Calculated properties

Calculations on Mn₂GeCl₆ (space group C2/m) (spins up-up-down-down) with r2SCAN+rVV10 yield a maximum local spin moment of 4.437 μ_B and an energy difference ΔE with respect to the FM-initialised solution of -1.992 meV per Mn atom.

Calculations on TiVF₆ (space group I4/mmm) with PBEsol yield a maximum local spin moment of 2.201 μ_B.

With HSE06, we obtain for H₄MnBi₃NS₆ (space group R3) a maximum local spin moment of 4.614 μ_B.

Calculations on CaTiF₅ (space group C2/m) (on the lattice of CaCrF5) with HSE06 yield a maximum local spin moment of 0.898 μ_B.

Calculations on VSnO₄ (space group Pmc2₁) with PBEsol yield a maximum local spin moment of 0.851 μ_B.

With HSE06, we obtain for CrHfF₆ (space group I4/mmm) (spins ferromagnetic) a maximum local spin moment of 3.760 μ_B.

With TASK, we obtain for InMnGaBr₆ (space group P312) a maximum local spin moment of 4.596 μ_B.

Calculations on Ni2SiO4 (space group Fd-3m) (-1% uniaxial strain along [111]) with PBEsol yield a maximum local spin moment of 1.553 μ_B, a strain-induced change in total energy of 0.700 meV atom⁻¹ and an axial stress under uniaxial loading (tensile positive) of -2.248 GPa. Experiment gives unstrained Ni2SiO4 (Pnma) an ordered moment of 2.08 μB (for Ni, 2 K, neutron powder diffraction).

Calculations on calcite-type FeBO3 (space group R-3c) (+1% uniaxial strain along [0001]) with r2SCAN+rVV10 yield a maximum local spin moment of 4.110 μ_B. In the lab, unstrained FeBO3 (R-3c) shows an ordered moment of 4.7 μB (for Fe, at 77 K).

With PBEsol, we obtain for LuCoGaO₄ (space group Cm) (at 6 GPa) a maximum local spin moment of 2.277 μ_B.

With PBE+U, we obtain for Gd₄Ru₇Ge₆ (space group Im-3m) a maximum local spin moment of 6.890 μ_B.

Calculations on cubic lanthanum cobaltite (space group Pm-3m) with PBEsol (remark: doubtful) yield a maximum local spin moment of 1.370 μ_B.

Calculations on BaTi₂AlO₆ (space group Cm) (+1% uniaxial strain along [001]) with HSE06 yield a maximum local spin moment of 0.882 μ_B.

Calculations on Mn₄TaNbO₉ (space group P3c1) with HSE06 yield a maximum local spin moment of 4.576 μ_B.

With HSE06, we obtain for bismuth ferrite (space group P4mm) (+1.5% uniaxial strain along [100]) a maximum local spin moment of 4.085 μ_B. Experiment gives unstrained BiFeO3 (rhombohedrally distorted perovskite, R3c) an ordered moment of 4.11 μB (single crystal, for Fe).

With LDA+SOC, we obtain for MoGaOF₂ (space group P4/mmm) (remark: doubtful) a maximum local spin moment of 0.001 μ_B.

Calculations on LaMnSbO6 (space group P312) (+2% biaxial strain in the (0001) plane, other dimensions held) with PBEsol+U yield a maximum local spin moment of 3.098 μ_B.

Calculations on Ba2CrNbO6 (space group Fm-3m) (+1.6% uniaxial strain along [111]) with WC (remark: not the ground state) yield a maximum local spin moment of 2.541 μ_B, an E_MAE (easy axis > 0) of -0.003 meV atom⁻¹, a magnetocrystalline anisotropy energy density (positive for an easy axis) of -0.037 MJ/m³, a local orbital moment on the most magnetic species of -0.042 μ_B, a strain-induced change in total energy of 2.628 meV atom⁻¹ and an axial stress under uniaxial loading (tensile positive) of 4.225 GPa.

With PBE+U, we obtain for Cs₂Fe₃ZrF₁₂ (space group C2/m) a maximum local spin moment of 3.780 μ_B.

Calculations on MnSnGe (space group I4mm) (spins up-down-up-down) with r²SCAN yield a maximum local spin moment of 3.059 μ_B.

With WC, we obtain for Rh₂MnIn (space group P4/mmm) (spins up-up-down) a maximum local spin moment of 3.768 μ_B and an energy difference ΔE with respect to the FM-initialised solution of 28.73 meV per Mn atom.

Calculations on LaMn₂Sn₂N (space group Cmmm) with r²SCAN yield a maximum local spin moment of 3.178 μ_B.

Calculations on Rb2MnI6 (space group Fm-3m) with vdW-DF2 yield a maximum local spin moment of 3.347 μ_B.

With PBEsol, we obtain for manganese tellurite (space group P2₁/c) (remark: not the ground state) a maximum local spin moment of 4.346 μ_B.